DFT results

ordered Al0.5Ga0.5P in #115, 2/2 superlattice by revPBE -> hole effective mass (harmonic mean over directions) 0.271 m₀
SnHfO4 in #14 by PW91 -> hole effective mass (harmonic mean over directions) 1.764 m₀
CdPb3Se2S2 in #166, 4/4 superlattice by DFT-PBEsol -> hole effective mass (harmonic mean over directions) 0.281 m₀
ScInGaN3 in Imm2 by DFT-PBE -> hole effective mass (harmonic mean over directions) 0.479 m₀
LuYO3 in P3m1 by DFT-PBE -> hole effective mass (harmonic mean over directions) 0.838 m₀, highest zone-center phonon frequency of the computed cell 502.2 1/cm
BaSrZnMoO6 in F-43m, 1 + 1 superlattice by revPBE (remark: doubtful) -> hole effective mass (harmonic mean over directions) 0.717 m₀
ordered In0.5Al0.5Sb0.25As0.5P0.25 in #25, 1/1 superlattice by r²SCAN+D3(BJ) (remark: doubtful) -> hole effective mass (harmonic mean over directions) 0.354 m₀
Bi2Mg2Ca in #164 by WC -> hole effective mass (harmonic mean over directions) 0.092 m₀; vs experiment: hole mass 0.46 m_e (single crystal, density-of-states mass from room-temperature Seebeck and Hall data)